First-principles data

W<sub>2</sub>Nb<sub>2</sub>CN<sub>3</sub> (Pmm2, no. 25); r²SCAN; volume per atom 10.6 Å^3/atom
Sn<sub>2</sub>GeSi (Pmm2, no. 25); GGA-PBEsol (remark: without LO-TO splitting); ω<sub>max</sub>(Γ) 338 cm-1
Ga<sub>6</sub>N<sub>2</sub>P<sub>3</sub>As (P3m1, no. 156), +1% biaxial strain in the (0001) plane; LDA; volume per atom 17.4 Å^3/atom
Ge<sub>5</sub>S<sub>4</sub>Se (I4/mmm, no. 139); PET-OMAD-S (machine-learned potential); lowest zone-centre optic mode frequency (negative when imaginary) -95.81 cm-1
Ga2SiS (I-42d), +2% uniaxial strain along [100]; r²SCAN; cell parameter along the c axis 11.18 Å; mass density 3.824 g/cm^3; mean nearest-neighbour (NN) spacing 2.396 Å; distance from sulfur to the closest atom in its first coordination shell 2.444 Å; d<sub>max</sub> from S to its first coordination shell 2.457 Å; strain averaged over the two transverse directions -0.641 %
HfLi<sub>3</sub>NaS<sub>4</sub> (P-43m, no. 215); r2SCAN+D3(BJ); hole effective mass (harmonic mean over directions) 1.938 m₀; maximum zone-centre phonon frequency ω<sub>max</sub> of the modelled cell 457.4 cm-1
Ta<sub>2</sub>ZrNbGe<sub>2</sub> (I4mm, no. 107); r²SCAN; volume per atom 18.0 Å^3/atom
TeSeO6 (R32), 2 + 2 superlattice; LDA (remark: doubtful: it includes the strain energy of another functional's geometry); formation energy per atom -0.89 eV per atom
Rb<sub>3</sub>BAs<sub>2</sub> (C2/c, no. 15), +1.8% shear strain between [001] and [010]; r²SCAN; lowest zone-centre optic mode frequency (negative when imaginary) 43.03 cm-1; ε<sub>∞</sub> (isotropic average) 4.197; long-wavelength index of refraction (isotropic average) 2.049
Nb2P3 (P-6m2); MACE-MPA-0 (machine-learned potential); arithmetic mean of the Voigt and Reuss shear moduli 78.92 GPa; VRH Young's modulus 203.1 GPa; elastic stiffness constant C<sub>11</sub> 223.3 GPa; elastic stiffness constant C<sub>12</sub> 73.62 GPa; elastic stiffness constant C<sub>13</sub> 124.0 GPa; elastic stiffness constant C<sub>33</sub> 446.7 GPa
SrRu2GeAs (I4mm); PET-OMat-S (machine-learned potential); arithmetic mean of the Voigt and Reuss shear moduli 54.76 GPa; VRH Young's modulus 132.4 GPa; elastic stiffness constant C<sub>11</sub> 184.0 GPa; elastic stiffness constant C<sub>12</sub> 54.84 GPa; elastic stiffness constant C<sub>13</sub> 38.35 GPa; elastic stiffness constant C<sub>33</sub> 92.92 GPa
YTaO<sub>4</sub> (yttrium orthotantalate) (P4/nbm, no. 125); r²SCAN (remark: doubtful); hole effective mass (harmonic mean over directions) 6.105 m₀
TaLaPbSrO<sub>6</sub> (Cm, no. 8), on the lattice of BaSrLaTaO6; r²SCAN (remark: without LO-TO splitting); ω<sub>max</sub>(Γ) 755 cm-1
VNi2Si2 (I4/mmm); PET-OMat-S (machine-learned potential); formation energy per atom -0.40 eV per atom
CsAg2F3 (Immm); r²SCAN; lattice parameter a 3.853 Å; lattice parameter b 4.783 Å; cell parameter along the c axis 12.39 Å; mass density 5.901 g/cm^3; mean nearest-neighbour (NN) spacing 2.467 Å
MoN<sub>2</sub> (molybdenum dinitride) (P6<sub>3</sub>/mmc, no. 194), -2.4% uniaxial strain along [11-20]; PET-OMAD-S (machine-learned potential); strain energy 6.915 meV/atom; axial stress under uniaxial loading (tensile positive) -10.11 GPa
B<sub>5</sub>N<sub>4</sub>Sb (I-4, no. 82); PET-MAD-S 1.6+D3(BJ) (machine-learned potential); formation energy per atom -0.15 eV per atom
Cs2NaTlF6 (Fm-3m); B3LYP (remark: without LO-TO splitting); ω<sub>max</sub>(Γ) 442 cm-1
BaLaAg2Sn2 (P-3m1); HSE; DOS within ~0.2 eV of E<sub>F</sub> 0.297 states/eV per atom
GaAgIrTi (F-43m, no. 216); WC; formation energy per atom -0.38 eV per atom
Pt<sub>4</sub>RuFe (Cmmm, no. 65); PBEsol+SOC; DOS within ~0.4 eV of E<sub>F</sub> 1.004 states/eV per atom; maximum site-projected spin moment 2.894 Bohr magnetons; largest magnitude of the atomic orbital moment μ<sub>L</sub> 0.024 Bohr magnetons
Heusler Co<sub>2</sub>FeGe (Fm-3m, no. 225), -0.8% uniaxial strain along [111]; GGA-PBEsol; DOS within ~0.2 eV of E<sub>F</sub> 1.188 states/eV per atom; mean Fermi velocity ⟨v<sub>F</sub>⟩ 2.085 10⁵ m/s; spin polarization P close to the Fermi level -68.33 %; maximum site-projected spin moment 2.785 Bohr magnetons; strain energy 0.773 meV/atom; axial stress under uniaxial loading (tensile positive) -2.599 GPa
YGa2 (Cmcm); BEEF-vdW; volume per atom 21.9 Å^3/atom; vs experiment: YGa2 (P6/mmm): volume 21.05 Å³/atom (diffraction)
CaPdBi (F-43m); GGA-PBEsol; elastic stiffness constant C<sub>44</sub> 20.71 GPa; Poisson's ratio (Hill) 0.328; longitudinal wave speed c<sub>L</sub> in a polycrystal 3.547 km/s; polycrystalline shear wave velocity 1.795 km/s; Debye temperature from elastic constants 204.9 K
W<sub>2</sub>Ba<sub>3</sub>N<sub>6</sub> (I4/mmm, no. 139); r²SCAN; lowest zone-centre optic mode frequency (negative when imaginary) -100.2 cm-1
YAuCu (I4mm); PET-OMAD-S (machine-learned potential); formation energy per atom -0.53 eV per atom
RhAgIr<sub>2</sub>Ba<sub>2</sub>B<sub>4</sub> (C222, no. 21); r²SCAN (remark: without LO-TO splitting); ω<sub>max</sub>(Γ) 656 cm-1
CdPb<sub>5</sub>S<sub>5</sub>Se (P3m1, no. 156); GGA-PBEsol; volume per atom 25.1 Å^3/atom
Al<sub>2</sub>Fe<sub>3</sub>Si (P-3m1, no. 164); PET-OMat-S (machine-learned potential); arithmetic mean of the Voigt and Reuss shear moduli 103.3 GPa; VRH Young's modulus 261.6 GPa; elastic stiffness constant C<sub>11</sub> 349.1 GPa; elastic stiffness constant C<sub>12</sub> 119.8 GPa; elastic stiffness constant C<sub>13</sub> 92.62 GPa; elastic stiffness constant C<sub>33</sub> 367.6 GPa
SnAlO<sub>3</sub> (P-31m, no. 162); r²SCAN; volume per atom 13.8 Å^3/atom
TaHfN (Cmmm, no. 65), on the lattice of HfZrN; HISS; DOS within ~0.2 eV of E<sub>F</sub> 0.399 states/eV per atom
NaGeAs (R3m, no. 160); PBE0; theoretical bandgap energy 1.39 eV